{"formula": "LiMnScTi3O8", "sg": "R3m, No. 160", "xc": "r²SCAN", "density [g/cm³]": 4.01, "energy above competing phases [meV/atom]": 33, "cohesive energy [eV/atom]": 6.33}
{"formula": "BaCuInS3", "sg": "Cmcm, No. 63", "xc": "vdW-DF3-opt2", "net moment [μB/atom]": 0.00}
{"formula": "Ru2HfSi", "sg": "Fm-3m, No. 225", "case": "temperature: 300", "xc": "r²SCAN", "lattice thermal conductivity in its best direction at 300 K by the Boltzmann equation in r2SCAN [W/(m K)]": 16.18, "mean lattice thermal conductivity with one isotope of each element at 300 K by the Boltzmann equation in r2SCAN [W/(m K)]": 18.13, "share of the heat-carrying phonons' scattering that is by four-phonon collisions at 300 K by the Boltzmann equation in r2SCAN [%]": 4.0, "free path beyond which half of the heat is carried at 300 K by the Boltzmann equation in r2SCAN [nm]": 28.5, "lattice thermal conductivity along a at 300 K by the Boltzmann equation in r2SCAN [W/(m K)]": 16.18, "lattice thermal conductivity along b at 300 K by the Boltzmann equation in r2SCAN [W/(m K)]": 16.18}
{"formula": "rubidium silicate", "sg": "Cmcm, No. 63", "xc": "r²SCAN", "volume [Å³/atom]": 18.4, "expt.": "Rb2SiO3 (P21/c): volume = 19.01 Å³/atom (diffraction)"}